DFT results

formula & space group & method & volume [Å3/atom] & measured \\
\hline
monoclinic CrCuF5 & No. 12 & r2SCAN+U & 12.8 & - \\
orthorhombic GaMn3V2 & No. 65 & DFT-r2SCAN & 13.7 & - \\
K3PdIn2O6 & C2/m & DFT-r2SCAN & 14.2 & - \\
V16SiC4 & C2/m & DFT-r2SCAN & 11.5 & - \\
monoclinic C2H6ONCl & No. 11 & r2SCAN+rVV10 & 9.7 & volume = 10.42 Å³/atom (298 K, diffraction) \\
tetragonal Br2EuF2Sr & No. 99 & r2SCAN+rVV10 & 21.2 & - \\
triclinic Br8Hg2KRh & No. 2 & r2SCAN+rVV10 & 29.3 & - \\
monoclinic Ga2Sr2Zn & No. 12 & DFT-r2SCAN & 26.3 & - \\
tetragonal CaMgPt2Sc & No. 119 & DFT-r2SCAN & 21.4 & - \\
tetragonal AuLa2Pd4Zn3 & No. 115 & DFT-r2SCAN & 19.6 & - \\
tetragonal CuNi2Zn3 & No. 123 & DFT-r2SCAN & 11.9 & - \\
tetragonal HfRu3Ta2 & No. 123 & DFT-r2SCAN & 16.1 & - \\
tetragonal CoCr8 & No. 139 & DFT-r2SCAN & 12.6 & - \\
orthorhombic NiPtTaV & No. 47 & DFT-r2SCAN & 14.0 & - \\
triclinic As2Ni8Sn & No. 2 & DFT-r2SCAN & 12.2 & - \\
rhombohedral Cu2MnO6Te & No. 146 & r2SCAN+U & 10.9 & - \\
rhombohedral KO8S2V & No. 148 & r2SCAN+U & 13.2 & - \\
C26H30Cu2N4O10 & P-1 & r2SCAN+rVV10 & 9.2 & - \\
Sc4CoRu & P4/mmm & DFT-r2SCAN & 19.6 & - \\
monoclinic In5Mg7 & No. 12 & DFT-r2SCAN & 23.1 & - \\
Rb2BaPaS4 & P2/m & r2SCAN+rVV10 & 31.2 & - \\
orthorhombic BrGdSe & No. 59 & r2SCAN+rVV10 & 31.3 & - \\
monoclinic CuPdZn & No. 11 & DFT-r2SCAN & 13.3 & - \\
orthorhombic BiMn2O8Os & No. 65 & r2SCAN+U & 11.4 & - \\